Crystal  Symmetry  System  measured  Theory  Result
H2HgSnO4  Pmc21  +2% biaxial strain in the (001) plane  -  HSE06@PBE  computed energy band gap 1.68 eV
LaYAl<sub>2</sub>O<sub>6</sub>  I-42m  pressure: 8 GPa  -  GGA-PBEsol  unit-cell parameter a 5.197 angstrom; unit cell dimension c 7.484 angstrom; mass per unit volume 6.206 g/cm3; nearest-neighbor distance averaged over all atoms 1.975 angstrom; shortest Y–neighbor distance in the first coordination shell 2.302 angstrom; distance from Y to its farthest first-shell neighbor 2.302 angstrom
lithium hydroxide  P4/nmm  -1% biaxial strain parallel to (001)  -  r²SCAN+D3(BJ)  direction-averaged hole mass m<sub>h</sub> (harmonic mean) 1.824 m_0; elastic strain energy 0.768 meV atom⁻¹; average of the two in-plane principal stresses (tension taken as positive) -0.860 GPa
manganese aluminum boride MAB phase  -  -  ordered moment = 0.71 μB (for Mn, 1.6 K, neutron powder diffraction)  r²SCAN  DOS within ~0.2 eV of E<sub>F</sub> 0.316 states/eV per atom; near-E<sub>F</sub> spin polarization 49.64 %; largest local magnetic moment (spin contribution) 0.502 μ_B